MoSeTe, two-dimensional structure, +2.4% biaxial strain in its plane by DFT-PBEsol -> orientationally averaged effective hole mass (harmonic average) 0.608 m₀, E_strain 13.27 meV/atom, mean in-plane stress (σxx + σyy)/2 (negative in compression) 2.712 N/m
La₂TiAlS₆ (P4/mmm, no. 123) by MACE-MPA-0 (machine-learned potential) -> lowest optical phonon frequency at Γ (imaginary shown as negative) -72.01 cm-1
InAlBi₂ (R3̄m, no. 166), +3% uniaxial strain along [0001] by DFT-PBE -> density of states N(E) averaged over approximately EF ± 0.2 eV 0.595 states/eV per atom, mean Fermi velocity ⟨vF⟩ 8.198 10⁵ m/s
RuAg (R3̄m, no. 166) by DFT-PBEsol (remark: doubtful) -> enthalpy of formation 0.6 eV per atom
MnFePt (Cm, no. 8) by DFT-PBE -> average of the 12 shortest interatomic distances from the Pt site 2.699 Å
BiSBr, two-dimensional structure by DFT-PBEsol (remark: without LO-TO splitting) -> highest Γ-point phonon frequency 239 cm-1
BaCaNb₂O₆ (P4/mmm, no. 123), +3.6% shear strain between [001] and [110] by MACE-MPA-0 (machine-learned potential) -> E_strain 2.150 meV/atom, shearing stress (τ) 1.407 GPa
Cd₂Bi (Fmmm, no. 69) by DFT-r2SCAN (remark: doubtful: it includes the strain energy of another functional's geometry) -> energy difference ΔE with respect to the P6/mmm phase -38.84 meV/atom
CeOTe, two-dimensional structure by DFT-r2SCAN (remark: doubtful) -> work function Φ 5.5 eV
wurtzite AlSb by DFT-PBEsol -> mean atomic volume 29 Å3/atom [experimental value: AlSb (F-43m): volume = 28.86 Å³/atom (diffraction)]
Sc₃InN₄ (C2/m, no. 12), -1.5% biaxial strain in the (001) plane by DFT-PBEsol -> a 20.64 Å, b lattice parameter 3.152 Å, c lattice constant 5.584 Å, mass density 5.616 g cm⁻³, mean distance to the closest neighbouring atom 2.213 Å, shortest Sc–neighbor distance in the first coordination shell 2.180 Å
CoPS₃, two-dimensional structure by DFT-PBE -> magnetization M 0.0 μB/atom
baddeleyite-type TiO2 (P21/c), at 4 GPa by DFT-HSE06 -> calculated direct band gap 3.826 eV [experimental value: TiO2 (anatase, I41/amd) at ambient pressure: smallest direct gap = 3.98 eV (experiment quoted from earlier work)]
MgCd₂HgSe₄ (Pmm2, no. 25), -3% uniaxial strain along [010] by GLLB-SC -> electron band mass 0.11 m₀
weberite-type Y₃TaO₇ (C222₁, no. 20) by DFT-PBEsol -> a 7.465 Å, b lattice parameter 10.44 Å, c lattice constant 7.399 Å, mass density 6.448 g cm⁻³, mean distance to the closest neighbouring atom 2.088 Å, shortest Ta–neighbor distance in the first coordination shell 1.928 Å [experimental value: a = 7.424, b = 10.476, c = 7.452 Å (diffraction, on the paper's own axes)]
InAlSb₂ (Cm, no. 8) by MACE-MPA-0 (machine-learned potential) -> mean atomic volume 33 Å3/atom